Computed values

Q: What does OFR2 give for TiNiGe (P-6m2, No. 187) (with the lattice vectors of TiIrGe) (remark: doubtful)?
A: The magnetic moment per atom is 0.0 μB/atom.

Task: estimate the r2SCAN+D3(BJ) result for 1T-PtSe2 (P-3m1) (+1.5% biaxial strain in the (0001) plane).
Answer: computed band-gap energy 0.0 eV
Experiment gives PtSe2 (1T, P-3m1) a band gap of 0.62 eV (film, bilayer, scanning tunneling spectroscopy).

Q: What does r2SCAN-L give for LuNi6Se8 (Fm-3m) (remark: doubtful: it includes the strain energy of another functional's geometry)?
A: The heat of formation is -0.3 eV/atom.

Q: What does r2SCAN meta-GGA give for NaFeAlH6 (P312, No. 149) (under biaxial strain of +1.5% in the (0001) plane, other dimensions fixed)?
A: The computed minimum direct band gap is 1.630 eV.

Task: estimate the BLYP result for CaRhCoP2 (I-4m2, No. 119) (under biaxial strain of +1.5% in the (100) plane, other dimensions fixed) (remark: doubtful: the average over energy may be far from the value at the Fermi level itself, and can even change the other way).
Answer: DOS near EF (about ±0.2 eV) 0.623 states/eV per atom

Task: estimate the r2SCAN meta-GGA result for CaNi4Sb2 (R-3m).
Answer: heat of formation -0.4 eV/atom

Task: estimate the DFT (PBEsol) result for Na2InGaSe4 (I-4).
Answer: unit-cell parameter a 6.720 angstrom, lattice parameter c 9.913 angstrom, theoretical density 4.054 g/cm³ and average nearest-neighbor distance ⟨dNN⟩ 2.549 angstrom

Task: estimate the r2SCAN meta-GGA result for NbRu3 (I4/mmm, No. 139).
Answer: DOS near EF (about ±0.2 eV) 1.009 states/eV per atom and Fermi-surface average of vF 4.618 10⁵ m/s

Q: What does DFT (PBEsol) give for MnRh5Au2 (I4/mmm, No. 139) (remark: not the ground state)?
A: The lowest optical-branch frequency at the BZ center (negative for an imaginary mode) is 90.24 cm⁻¹.

Task: estimate the mBJ result for C4H20B4Cl2N2O6 (P-1) (+1.6% uniaxial strain along [010]).
Answer: computed band-gap energy 6.2 eV

Q: What does r2SCAN meta-GGA give for ordered Cd0.2Hg0.8Se0.4Te0.6 (C2/m, No. 12) (under 3 GPa pressure)?
A: The cell volume per atom is 25 A^3/atom.

Task: estimate the PBE+U result for RbMnGeO4 (Pna2_1, No. 33).
Answer: magnetic moment per atom 0.0 μB/atom

Task: estimate the AM05 result for Hf2TeSe (P-6m2).
Answer: heat of formation -0.9 eV/atom

Task: estimate the r2SCAN meta-GGA result for CsLaSn2O6 (P4/mmm) (-1.5% uniaxial strain along [001]).
Answer: CBM effective mass 0.22 m_0

Q: What does DFT (PBEsol) give for Ti3Ru4Ni2Al3 (P-3m1, No. 164) (P-3m1-type order, 33% pairs of dissimilar atoms)?
A: The cell volume per atom is 13 A^3/atom.

Task: estimate the r2SCAN+D3(BJ) result for ordered Ge0.4Sn0.6S1.2Se0.8 (P3m1, No. 156) (remark: doubtful).
Answer: lattice parameter c 30.03 angstrom

Q: What does HSE06 hybrid DFT give for LaScGeN2O2 (P3m1, No. 156)?
A: The computed minimum direct band gap is 2.722 eV.

Q: What does HSE06+D3 give for HfS3 (Cmcm, No. 63) (+2% isotropic strain within the (010) plane)?
A: The computed minimum direct band gap is 1.897 eV, the energy relative to the unstrained structure is 7.275 meV atom⁻¹ and the avg. in-plane stress (+ = tension) is 2.856 GPa.
When HfS3 (monoclinic ZrSe3-type, P21/m) is measured, the smallest direct gap is 2.3 eV (nanostructure, UV-vis-NIR absorption).

Task: estimate the WC result for AgAu2InBi2 (P-4m2) (on the lattice of AgAu2InSb2).
Answer: DOS near EF (about ±0.2 eV) 0.369 states/eV per atom

Q: What does DFT-LDA give for PbCdSn2SeS3 (Cm, No. 8) (remark: doubtful: it includes the strain energy of another functional's geometry)?
A: The heat of formation is -0.5 eV/atom.

Q: What does PET-OMAD-S (machine-learned potential) give for V7Ag (Im-3m, No. 229)?
A: The speed of sound (longitudinal, polycrystalline) is 5.778 km/s, the vt (polycrystal) is 2.641 km/s and the θD from elastic constants is 373.2 K.

Q: What does r2SCAN meta-GGA give for Mg2AsN3 (Cmce, No. 64)?
A: The computed band-gap energy is 2.5 eV.

Q: What does AM05 give for La3CuTiSe7 (P6_3, No. 173)?
A: The computed minimum direct band gap is 1.479 eV.

Q: What does r2SCAN meta-GGA give for Cu2Au2Sn (P3m1, No. 156) (remark: doubtful)?
A: The DOS near EF (about ±0.2 eV) is 0.353 states/eV per atom.

Task: estimate the AM05 result for C2Si3 (Imma, No. 74) (remark: doubtful: it includes the strain energy of another functional's geometry).
Answer: heat of formation 0.4 eV/atom

Task: estimate the HSE06+D3(BJ) result for InSbS3 (P3m1, No. 156) (with the lattice vectors of InSbSe3).
Answer: computed band-gap energy 1.2 eV

Task: estimate the WC result for RbCrI3 (C2/m, No. 12) (opposite spins on successive (001) layers).
Answer: largest atomic spin magnetic moment 3.861 Bohr magnetons

Q: What does HSE06 hybrid DFT give for LaCuGe (P-6m2, No. 187) (-0.75% isotropic strain within the (0001) plane)?
A: The computed band-gap energy is 0.0 eV.

Task: estimate the HSE06 hybrid DFT result for CsNa2Bi (R-3m, No. 166).
Answer: CBM effective mass 0.07 m_0

Q: What does LAK give for KCdGeO3F (P-6m2) (on the lattice of KSrGeO3F) (remark: doubtful)?
A: The hole conductivity effective mass (directional harmonic mean) is 3.277 m_0.

Task: estimate the rSCAN result for Sr2Au2PAs (P-6m2) (+2.4% uniaxial strain along [11-20]).
Answer: energy relative to the unstrained structure 5.133 meV atom⁻¹ and uniaxial stress (+ tensile, − compressive) 2.888 GPa

Task: estimate the mTASK result for Cd5OS4 (I-4m2).
Answer: hole conductivity effective mass (directional harmonic mean) 0.492 m_0